Simulation summary

crystal; symmetry; case; experiment; theory; remark; result
W4S5Se3; Pm; Pm order with 46% unlike pairs; -; PBE+D3(BJ); -; "crystallographic density D_x 8.543 g/cm³; ⟨d_NN⟩ 2.438 Å; a 5.536 Å; unit-cell parameter b 3.199 Å; c 12.43 Å; ∠(a, c) of the conventional cell 90.47 deg"
trigonal hafnium zirconium nitride (HfZr2N3); P-3m1, no. 164; -; -; DFT-PBEsol; -; cell volume per atom 11.6 Å³ per atom
orthorhombic silver palladium oxide (Ag2PdO2); Immm, no. 71; under biaxial strain of +2.4% in the (001) plane; -; MACE-MPA-0 (machine-learned potential); -; "strain energy 7.242 meV/atom; average in-plane normal stress (+ tensile, − compressive) 3.270 GPa"
trigonal Mn2NCl; P3m1, no. 156; ferromagnetic (11-20) sheets with alternating magnetization; -; DFT-PBE; -; "density of states N(E) averaged over approximately E_F ± 0.2 eV 0.228 states/eV per atom; largest atomic spin magnetic moment 3.583 Bohr magnetons; energy relative to the FM-initialized state -126.2 meV per Mn atom"
Sn3As4; P63/m; -; -; DFT (LDA); -; density of states N(E) averaged over approximately E_F ± 0.4 eV 0.295 states/eV per atom
tetragonal calcium hafnium vanadium oxide (Ca2HfVO6); P4/mmm, no. 123; in the Ca2TiVO6 lattice; -; DFT-PBEsol; doubtful; "DOS at the Fermi level 0.273 states/eV per atom; largest atomic spin magnetic moment 0.456 Bohr magnetons"
trigonal hafnium platinum selenide (HfPtSe4); P-3m1, no. 164; under biaxial strain of -0.75% in the (0001) plane; -; LAK; -; calculated E_g 0.33 eV
orthorhombic HfGeO4; Cmmm, no. 65; -; -; DFT-PBEsol; -; static dielectric constant 20.4
rhombohedral ordered In0.5Ga0.5As; R-3m, no. 166; in the InGaTe2 lattice; -; CHGNet 0.3.0 (machine-learned potential); without LO-TO splitting; maximum zone-center phonon frequency (no LO-TO splitting) 128 1/cm
trigonal ordered In0.5Ga0.5Sb; P3m1, no. 156; -; -; DFT-PBE; -; "a 4.531 Å; c 7.479 Å; crystallographic density D_x 5.345 g/cm³; ⟨d_NN⟩ 2.745 Å; shortest In–neighbor distance in the first coordination shell 2.822 Å; longest In–X distance (X = first-shell neighbor) 2.873 Å"
rhombohedral Ag3AsO3; R3c, no. 161; -; -; SevenNet-0 (machine-learned potential); -; min. optical phonon freq. at Γ (imag. as negative) 38.57 1/cm
tetragonal LuSiGeNbO8; I-4m2, no. 119; -; -; DFT-PBE; -; "min. optical phonon freq. at Γ (imag. as negative) 111.3 1/cm; average ε_∞ 4.694; static refractive index n(0) averaged over directions 2.166"
triclinic scandium indium aluminum nitride (ScInAl2N4); P1, no. 1; P1 chemical order, 67% hetero-pairs; -; PET-MAD-S 1.6 (machine-learned potential); -; cell volume per atom 12.4 Å³ per atom
orthorhombic sodium lanthanum zirconium oxide (NaLaZr2O6); Imm2, no. 44; [010], [001] shear strain component = +3.6%; -; SevenNet-l3i5 (machine-learned potential); -; "strain energy 3.496 meV/atom; shearing stress (τ) 2.232 GPa"
rhombohedral scandium zinc aluminum oxide (ScZnAlO4); R3m, no. 160; under biaxial strain of +2% in the (0001) plane; -; PW91; -; calculated E_g 3.31 eV
SiC; P3m1; at 3 GPa; SiC (phase not stated) at ambient pressure: electron mass = 0.6 m_e (mean value); DFT-PBE; -; conduction-band effective mass 0.35 m_0
Cd6S5Se; P3m1; +0.8% biaxial strain in the (10-10) plane; -; DFT-PBEsol; -; conduction-band effective mass 0.10 m_0
spinel CdCr2S4; Fd-3m, no. 227; treated as non-magnetic; -; PBEsol+U; doubtful: it includes the strain energy of another functional's geometry; energy difference ΔE relative to the ferromagnetically initialised solution 2568 meV per Cr atom
MnCoPd; I4mm; -; -; DFT-PBEsol; doubtful; ⟨d_NN⟩ 2.459 Å
antifluorite Mg2Pb; -; ε_biax = +1.5% in the (001) plane, all other strains zero; -; DFT-PBEsol; without LO-TO splitting; maximum zone-center phonon frequency (no LO-TO splitting) 220 1/cm
tetragonal scandium bismuth aluminum oxide (ScBiAl2O6); P4/mmm, no. 123; -; -; MACE-MPA-0 (machine-learned potential); -; formation energy -2.56 eV/atom
monoclinic magnesium cadmium zinc oxide (Mg3CdZn4O8); Pm, no. 6; [001], [010] shear strain component = +3%; -; DFT-PBE; -; "⟨d_NN⟩ 2.002 Å; shortest O–neighbor distance in the first coordination shell 1.956 Å; longest O–X distance (X = first-shell neighbor) 2.221 Å"
cubic SiO2; Fd-3m, no. 227; +1.2% [111] uniaxial strain; unstrained SiO2 (Fd-3m): volume = 15.04 Å³/atom (diffraction); DFT-PBE; -; cell volume per atom 17.4 Å³ per atom
Sc2Ge2Te5; P-3m1; -; -; rev-vdW-DF2; -; "a 4.169 Å; c 17.06 Å; crystallographic density D_x 5.645 g/cm³; ⟨d_NN⟩ 2.917 Å"
PdTe2; Pa-3; -; PdTe2 (Cd(OH)2 (C6) type, P-3m1): density = 8.33 g/cm³ (single crystal, pycnometry); DFT-PBEsol; -; "crystallographic density D_x 8.457 g/cm³; ⟨d_NN⟩ 2.714 Å; a 6.573 Å; average distance from the Te site to its 4 nearest neighbors 2.782 Å"
tantalum tin selenide (TaSnSe4); -; atomically thin sheet; -; DFT (LDA); -; work function Φ 5.70 eV
trigonal ordered In0.75Ga0.25Se; P3m1, no. 156; -; -; PET-MAD-S 1.6+D3(BJ) (machine-learned potential); -; cell volume per atom 28.2 Å³ per atom
trigonal ordered Sn0.2Si0.8C; P3m1, no. 156; -; -; rSCAN; -; calculated E_g^dir 2.912 eV
tetragonal intermetallic Zr2PtAg; P4/mmm, no. 123; -; -; PET-OMat-S (machine-learned potential); -; "Voigt–Reuss–Hill shear modulus 16.02 GPa; E_Hill 46.11 GPa; c11 136.0 GPa; c12 128.4 GPa; c13 117.3 GPa; c33 141.5 GPa"
monoclinic ordered Al0.5Ga0.5As; Cm, no. 8; -; -; DFT-HSE06; -; calculated E_g 1.54 eV
trigonal Cd6S3Se2Te; P3m1, no. 156; -; -; DFT-PBE; -; cell volume per atom 28.7 Å³ per atom
monoclinic SnSi2O6; C2, no. 5; -; -; SevenNet-l3i5+D3(BJ) (machine-learned potential); -; formation energy -2.33 eV/atom